formula & space group & case & method & V/N [Å^3/atom] & experiment \\
\hline
GdPt4In & F-43m & -0.75% biaxial strain in the (001) plane & PBEsol & 18 & - \\
AlB2-type hafnium diboride & - & - & LDA & 10 & volume = 9.90 Å³/atom (diffraction) \\
LiVF$_{4}$ & I4$_{1}$md, tetragonal & biaxially strained by +1.2% in the (100) plane & SevenNet-l3i5 (machine-learned potential) & 12 & - \\
ordered Ga$_{0.5}$Al$_{0.5}$P$_{0.5}$As$_{0.5}$ & Pmm2, orthorhombic & - & rSCAN & 22 & - \\
ordered Hf$_{0.25}$Zr$_{0.25}$Ti$_{0.5}$O$_{2}$ & P2/m, monoclinic & - & PBE & 10 & - \\
ordered In$_{0.5}$Al$_{0.5}$Sb & P$\bar{4}$m2, tetragonal & - & PBE & 33 & - \\
anticotunnite sodium sulfide & - & - & LDA & 20 & Na2S (Fm-3m): volume = 23.39 Å³/atom (diffraction) \\
Li2AgSn2 & I41/amd & - & SevenNet-0 (machine-learned potential) & 22 & - \\